Within vdW-DF, trigonal TiSi2C2Sn in P3m1, #156 (under an applied pressure of 8 GPa) is found to have a net spin moment of 0.02 μB per atom.
Within DFT (PBE), cubic zinc telluride (ZnTe) in F-43m, #216 (remark: doubtful) is found to have an ε(0) of 12.1. Experiment gives ZnTe (F-43m) a static permittivity of 10.4 (zincblende).
alpha-dicalcium silicate in P-3m1, #164 was studied in DFT (PBEsol), where its average volume per atom equals 12.9 Å3/atom. Experimentally, Ca2SiO4 (P21/c) has a volume of 12.33 Å³/atom (diffraction).
orthorhombic ScSbO4 in Cmmm, #65 ([001], [010] shear strain component = +1.8%) was studied in DFT (PBE) (remark: doubtful: the differences between the cells may be largely numerical noise or rounding), where its electron effective mass equals 0.33 mₑ.